Calculations on triclinic Cu3Nb2O8 (P-1, #2) with GW (G₀W₀@r2SCAN) (remark: not the ground state) yield a computed largest eigenvalue gap in the neighborhood of the Fermi level of 2.716 eV and a computed ε(lowest unoccupied) − ε(highest occupied) of 2.716 eV. When Cu3Nb2O8 (P-1) is measured, the band gap is 2.5 eV (film, 145 nm, 295 K, UV-vis absorption edge).
With DFT-PBEsol, we obtain for zinc replacing boron in orthorhombic lithium tetrahydroborate (LiBH4) (Ama2, #40) (1 in 8) a computed largest eigenvalue gap in the neighborhood of the Fermi level of 2.540 eV and a computed ε(lowest unoccupied) − ε(highest occupied) of 0.403 eV.
With DFT-HSE06, we obtain for In substituting for Al in Ga5AlSb6 (Pmm2) (1 in 4) a computed largest eigenvalue gap in the neighborhood of the Fermi level of 0.853 eV and a computed ε(lowest unoccupied) − ε(highest occupied) of 0.853 eV.
With DFT-HSE06, we obtain for thallium replacing tin (site 1 of 3) in monoclinic Sn5O6 (P2_1/c, #14) (5% Tl) a computed largest eigenvalue gap in the neighborhood of the Fermi level of 1.695 eV and a computed ε(lowest unoccupied) − ε(highest occupied) of 0.000 eV.
With DFT-r2SCAN, we obtain for a neutral scandium-site vacancy in thortveitite-type scandium disilicate (33-atom cell) a computed largest eigenvalue gap in the neighborhood of the Fermi level of 4.295 eV and a computed ε(lowest unoccupied) − ε(highest occupied) of 0.416 eV.
Calculations on indium(III) antimonide (InSb) with r2SCANh yield a computed largest eigenvalue gap in the neighborhood of the Fermi level of 0.470 eV and a computed ε(lowest unoccupied) − ε(highest occupied) of 0.470 eV. When it is measured, the band gap is 0.18 eV (sphalerite, at Γ).
With DFT-HSE06, we obtain for a neutral oxygen-site vacancy (4-fold site) in monoclinic Ba2LuBiO6 (C2/m, #12) (30-atom cell) (remark: doubtful: the cell, or its vacuum, may be too small for this result) a computed largest eigenvalue gap in the neighborhood of the Fermi level of 2.052 eV and a computed ε(lowest unoccupied) − ε(highest occupied) of 2.052 eV.
Calculations on nitrogen replacing oxygen (2-fold site) in hexagonal lithium potassium sulphate (KLiSO4) (P6_3, #173) (1 in 24) with HSE03 (remark: doubtful: the run may have ended in a false, metastable or unconverged electronic or spin state) yield a computed largest eigenvalue gap in the neighborhood of the Fermi level of 4.810 eV and a computed ε(lowest unoccupied) − ε(highest occupied) of 0.000 eV.
With CAM-B3LYP, we obtain for hexagonal lithium peroxide (P6_3/mmc, #194) a computed largest eigenvalue gap in the neighborhood of the Fermi level of 8.053 eV and a computed ε(lowest unoccupied) − ε(highest occupied) of 8.053 eV. Experimentally, it has an optical gap of 3.0 eV (powder, 295 K, UV/Vis diffuse reflectance).
Calculations on a neutral vanadium-site vacancy in orthorhombic TiVO4 (Pmc2_1, #26) (24-atom cell) with DFT (LDA) yield a computed largest eigenvalue gap in the neighborhood of the Fermi level of 1.072 eV and a computed ε(lowest unoccupied) − ε(highest occupied) of 1.072 eV.
With WC, we obtain for tetragonal Ba5Bi2OSe (P4/mmm, #123) a computed largest eigenvalue gap in the neighborhood of the Fermi level of 0.691 eV and a computed ε(lowest unoccupied) − ε(highest occupied) of 0.691 eV.
With DFT-HSE06, we obtain for Te substituting for Cl in CdBiS2Cl (C2/m) (1 in 6) a computed largest eigenvalue gap in the neighborhood of the Fermi level of 0.949 eV, a computed ε(lowest unoccupied) − ε(highest occupied) of 0.949 eV, a total magnetization of the cell of 1 Bohr magnetons and a largest single-site spin moment (m_max) of 0.576 Bohr magnetons.
With PBEsol+U, we obtain for platinum replacing cobalt in cubic ThCoSb (F-43m, #216) (1 in 8) a computed largest eigenvalue gap in the neighborhood of the Fermi level of 0.597 eV and a computed ε(lowest unoccupied) − ε(highest occupied) of 0.000 eV.
With DFT-HSE06, we obtain for arsenic replacing oxygen in anatase titania (I4_1/amd, #141) (1 in 20) a computed largest eigenvalue gap in the neighborhood of the Fermi level of 1.621 eV, a computed ε(lowest unoccupied) − ε(highest occupied) of 1.621 eV, a total magnetization of the cell of 1 Bohr magnetons and a largest single-site spin moment (m_max) of 0.419 Bohr magnetons. In the lab, undoped TiO2 (anatase, I41/amd) shows a band gap of 3.28 eV (commercial powder, 9 m2/g).
With DFT-HSE06, we obtain for a neutral arsenic-site vacancy (site 1 of 2) in orthorhombic B4PAs2Sb (Pmm2, #25) (32-atom cell) a computed largest eigenvalue gap in the neighborhood of the Fermi level of 0.653 eV and a computed ε(lowest unoccupied) − ε(highest occupied) of 0.000 eV.
With r2SCAN+rVV10, we obtain for Cu substituting for Fe in Li2FeSiO4 (Pmn21) (1 in 4) a computed largest eigenvalue gap in the neighborhood of the Fermi level of 0.897 eV and a computed ε(lowest unoccupied) − ε(highest occupied) of 0.000 eV.
With DFT-HSE06, we obtain for trigonal ZnGa2GeO6 (P-3m1, #164) a computed largest eigenvalue gap in the neighborhood of the Fermi level of 1.211 eV and a computed ε(lowest unoccupied) − ε(highest occupied) of 1.211 eV.
Calculations on arsenic replacing sulfur (5-fold site) in monoclinic Na2GeS3 (P2_1/c, #14) (1 in 12) with PBEsol+D3(BJ) (remark: doubtful) yield a computed largest eigenvalue gap in the neighborhood of the Fermi level of 1.355 eV.
Calculations on tellurium replacing sulfur (site 2 of 2) in trigonal Zn3SSe2 (P3m1, #156) (1 in 8) with PBEsol+D3(BJ) yield a computed largest eigenvalue gap in the neighborhood of the Fermi level of 1.260 eV and a computed ε(lowest unoccupied) − ε(highest occupied) of 1.260 eV.
With TPSSh, we obtain for cadmium germanium phosphide chalcopyrite a computed largest eigenvalue gap in the neighborhood of the Fermi level of 1.560 eV and a computed ε(lowest unoccupied) − ε(highest occupied) of 1.560 eV. In the lab, it shows a band gap of 1.72 eV (chalcopyrite, 300 K, direct, undoped).
Calculations on silver replacing magnesium in karrooite (magnesium dititanate) (Cmcm, #63) (1 in 6) with RS-DDH (remark: doubtful) yield a computed largest eigenvalue gap in the neighborhood of the Fermi level of 2.614 eV. In the lab, undoped MgTi2O5 (Cmcm) shows a band gap of 3.6 eV (298 K).
Calculations on cerium replacing zirconium in cubic perovskite BZO (1 in 7) with GAM yield a computed largest eigenvalue gap in the neighborhood of the Fermi level of 1.449 eV and a computed ε(lowest unoccupied) − ε(highest occupied) of 1.449 eV. As measured, undoped BaZrO3 (cubic perovskite, Pm-3m) has a band gap of 5.3 eV.
Calculations on a neutral nitrogen-site vacancy (site 2 of 2) in orthorhombic NaAgN2O4 (Fdd2, #43) (32-atom cell) with WC (remark: doubtful) yield a computed largest eigenvalue gap in the neighborhood of the Fermi level of 0.554 eV.
With r2SCAN+rVV10, we obtain for cadmium replacing manganese (site 2 of 2) in rhombohedral CaMn2SnO6 (R3, #146) (1 in 8) (remark: doubtful) a computed largest eigenvalue gap in the neighborhood of the Fermi level of 0.578 eV.